## rhombohedral Y3Sc2Al2N7 (space group #160)
PET-OMat-S (machine-learned potential) results
energy of formation: -1.53 eV per atom

## rhombohedral GeS (space group #160), -4.5% biaxial strain in the (0001) plane
MACE-MPA-0 (machine-learned potential) results
remark: doubtful: it relaxed to a cell whose proportions differ from the given one's by over 8%; without LO-TO splitting
top optical phonon: 277 cm⁻¹

## monoclinic GeSi6C (space group #6), +2% biaxial strain in the (010) plane
LDA results
remark: doubtful
density of states within about 0.2 eV of the Fermi level: 0.106 states/eV per atom

## ZrNBr, sheet, +1% biaxial strain in its plane
RPBE results
hole mass (harmonic mean over directions): 2.024 m_e
energy relative to the unstrained cell: 1.999 meV/atom
mean in-plane stress, positive in tension: 1.766 N/m

## orthorhombic AlBAs2 (space group #38)
PBE+D3(BJ) results
density of states within about 0.4 eV of the Fermi level: 0.110 states/eV per atom

## monoclinic SiO2 (space group #5), +1.5% biaxial strain in the (001) plane, other dimensions held
PBE results
mean electron mass: 0.58 electron masses
expt.: SiO2 (amorphous): electron mass = 0.5 m_e (film, tunnelling effective mass, thermally grown thin oxide, Fowler-Nordheim tunnelling)

## chalcopyrite MgSiN2
LDA results
volume: 10.4 Å³ per atom

## CsSrF3 (space group Pm-3m)
PBE results
volume: 22.4 Å³ per atom

## hexagonal ordered Hf0.5Zr0.5WSi (space group #189)
SevenNet-l3i5 (machine-learned potential) results
energy of formation: -0.63 eV per atom

## LiH (space group Fm-3m), -2.4% biaxial strain in the (111) plane
PBEsol results
computed band gap: 2.69 eV

## fcc Ta
revPBE results
volume: 19.1 Å³ per atom
expt.: Ta (P-421m): volume = 18.44 Å³/atom (295 K, diffraction)

## tetragonal CaPd2Ge2 (space group #139)
PBEsol results
resistivity times mean free path, ρλ (along c): 11.63 10⁻¹⁶ Ω m²

## rhombohedral ordered Mg0.125Cd0.875O (space group #160)
PBEsol results
remark: doubtful: it includes the strain energy of another functional's geometry
energy of formation: -1.20 eV per atom

## monoclinic Y2Sc4InN7 (space group #8), -0.75% uniaxial strain along [100]
LDA results
mean electron mass: 0.33 electron masses

## monoclinic ordered In0.5Al1.5O3 (space group #6)
SevenNet-l3i5 (machine-learned potential) results
volume: 15.1 Å³ per atom

## rock-salt MgSe (space group #225)
PBEsol results
density: 4.243 g/cm³
mean distance to the nearest neighbour: 2.724 Å
lattice constant a: 5.448 Å
mean distance from the Mg site to its 6 nearest neighbours: 2.724 Å
expt.: density = 4.21 g/cm³ (rock salt), a = 5.46 Å (rock salt, 300 K, X-ray diffraction)